Simulation summary

zinc-blende GaSb (F-43m) by PBE+D3 => V/N 29.4 Å³/atom
wurtzite AlAs (P6₃mc) by r2SCANh => computed bandgap energy 2.58 eV [expt.: AlAs (F-43m): band gap = 2.16 eV]
Zr₄CN₃ (P4/mmm) by PBEsol => bulk resistivity at room temperature 14.6 uOhm cm
TiMo₂ (P-3m1) by LDA => frequency of the lowest Γ-point optical mode (negative values denote imaginary frequencies) 200.6 cm⁻¹
ZrNb₃C₄ (Pmmm) by PET-MAD-S 1.6 (machine-learned potential) => frequency of the lowest Γ-point optical mode (negative values denote imaginary frequencies) 109.6 cm⁻¹
Ti₂HfCN₂ (P3m1) by PET-OMat-S (machine-learned potential) (remark: without LO-TO splitting) => highest phonon wavenumber at q = 0 (without LO–TO splitting) 628 cm⁻¹
c-BN, ε_[110] = -2.4%, uniaxial by LDA => V/N 5.6 Å³/atom [expt.: unstrained BN (F-43m): volume = 5.91 Å³/atom (diffraction)]
LuIn₃ (Pm-3m) by r2SCAN => electronic density of states near the Fermi level (within about 0.2 eV) 0.407 states/eV per atom, free-carrier plasma energy averaged over all directions 6.757 eV, direction-averaged resistivity scaling figure of merit (ρ0λ) 10.87 10⁻¹⁶ Ω m²